{"formula": "orthorhombic Co2Sc2Mg", "sg": "Immm", "case": "at a pressure of 1.5 GPa", "xc": "PET-OMat-S (machine-learned potential)", "lowest ω_opt(Γ) (< 0 if imaginary) [cm⁻¹]": 126.9}
{"formula": "tetragonal NiHfSi2", "sg": "P4/nmm", "xc": "HSE", "bulk elastic modulus [GPa]": 146}
{"formula": "tetragonal W3Mo5", "sg": "P4/mmm", "xc": "r²SCAN", "ρph(300 K) in the ab plane [μΩ cm]": 5.758, "300 K lattice-scattering resistivity along c [μΩ cm]": 6.557, "EPC constant λ": 0.327, "mean free path le of conduction electrons at 300 K [nm]": 14.65}
{"formula": "hexagonal Pt3W", "sg": "P63/mmc", "xc": "HSE", "volume [Å³ per atom]": 15.1}
{"formula": "rock-salt SrO", "sg": "Fm-3m", "case": "+1% uniaxial strain along [110]", "xc": "rigid-ion Morse (force field)", "E_strained − E_unstrained [meV atom⁻¹]": 0.461, "tension-positive uniaxial stress [GPa]": 0.870}
{"formula": "cubic AuScGe", "sg": "F-43m", "xc": "GW (G0W0 from HSE06)", "theoretical E_gap [eV]": 0.47}
{"formula": "orthorhombic CuPt2Rh", "sg": "Pmmm", "xc": "r²SCAN", "volume [Å³ per atom]": 14.1}
{"formula": "trigonal SnBaSb2O8", "sg": "P-3m1", "xc": "r²SCAN", "remark": "doubtful: two programs disagree under PBEsol", "theoretical E_gap [eV]": 2.08}
{"formula": "anatase TiO2", "case": "under biaxial strain of +1.6% in the (001) plane", "experimental value": "unstrained TiO2 (I41/amd): volume = 11.35 Å³/atom (298 K, diffraction)", "xc": "LDA", "volume [Å³ per atom]": 11.1}
{"formula": "HfCo2Au", "sg": "P4/mmm", "xc": "r2SCAN+rVV10", "formation energy per atom [eV atom⁻¹]": -0.23}
{"formula": "Sb2AsS2", "sg": "C2/m", "case": "at 3 GPa", "experimental value": "Sb2AsS2 (C2/m) at ambient pressure: volume = 24.04 Å³/atom (diffraction)", "xc": "HSE06+D3(BJ)", "volume [Å³ per atom]": 21.2}
{"formula": "monoclinic LuSbCl6", "sg": "C2", "xc": "PBEsol+D3(BJ)", "remark": "doubtful", "conduction-band effective mass [m_0]": 2.55}
{"formula": "Zr4AsN2S", "sg": "P-6m2", "xc": "GGA-PBEsol", "lowest ω_opt(Γ) (< 0 if imaginary) [cm⁻¹]": 107.2, "ρph(300 K) in the ab plane [μΩ cm]": 21.50, "300 K lattice-scattering resistivity along c [μΩ cm]": 37.06, "EPC constant λ": 0.449, "mean free path le of conduction electrons at 300 K [nm]": 6.504}
{"formula": "cubic Cu7Si", "sg": "Fm-3m", "case": "[110] axis strained by +1%, remaining dimensions unchanged", "xc": "r²SCAN", "remark": "without LO-TO splitting", "maximum zone-center phonon frequency (no LO-TO splitting) [cm⁻¹]": 283}
{"formula": "tetragonal Au2LiSbS4", "sg": "I-4", "case": "at the lattice parameters of LiAg2SbS4", "xc": "HSE", "theoretical E_gap [eV]": 0.91}
{"formula": "In2Al3As2Sb3", "sg": "R3m", "case": "on the lattice of In2Ga3As2Sb3", "xc": "SevenNet-0 (machine-learned potential)", "remark": "without LO-TO splitting", "maximum zone-center phonon frequency (no LO-TO splitting) [cm⁻¹]": 308}